Computed values

* NaTlO2 [No. 166], -3% biaxial strain in (0001), no Poisson relaxation: GLLB-SC theoretical minimum direct band gap 2.377 eV
* InAl2N3 [No. 119], under biaxial strain of -1.5% in the (001) plane: PBEsol theoretical minimum direct band gap 1.749 eV
* rutile GeO2: PBE0@PBE theoretical minimum direct band gap 4.151 eV; vs experimental value: band gap = 4.6 eV (rutile, single crystal, spectroscopic ellipsometry)
* rutile MgF2 [No. 136]: GW (G0W0 from LDA) theoretical minimum direct band gap 11.69 eV; vs experimental value: band gap = 12.0 eV
* ordered In0.5Ga0.5N [No. 166]: WC theoretical minimum direct band gap 0.597 eV; vs experimental value: In0.5Ga0.5N (alloy, wurtzite, P63mc): band gap = 1.75 eV (film, 295 K, optical absorption)
* Mg2Si [No. 225]: GW (G0W0 from PBE) theoretical minimum direct band gap 2.459 eV; vs experimental value: smallest direct gap = 2.1 eV (fluorite, Γ15 to Γ1 transition, from optical spectra)
* zinc-blende GaP [F-43m], +2.4% biaxial strain in the (001) plane, other dimensions held: GW (G0W0 from PBE) theoretical minimum direct band gap 2.247 eV; vs experimental value: unstrained GaP (F-43m): smallest direct gap = 2.88 eV (0 K, optical absorption)
* ordered Si0.5Ge0.5 [No. 187], under biaxial strain of -1.2% in the (10-10) plane: BLYP theoretical minimum direct band gap 0.310 eV
* wurtzite BeS [P63mc]: PBE0 theoretical minimum direct band gap 7.053 eV
* ScYN2 [No. 160]: GW (G0W0 from PBE) theoretical minimum direct band gap 3.085 eV
* cubic InP [No. 216], under biaxial strain of -1.5% in the (001) plane: GW (G0W0 from PBE) theoretical minimum direct band gap 1.200 eV; vs experimental value: unstrained InP (sphalerite, F-43m): band gap = 1.35 eV (at Γ)
* HfNiGe [No. 216], under biaxial strain of -1.2% in the (001) plane: GW (G0W0 from PBEsol) theoretical minimum direct band gap 1.853 eV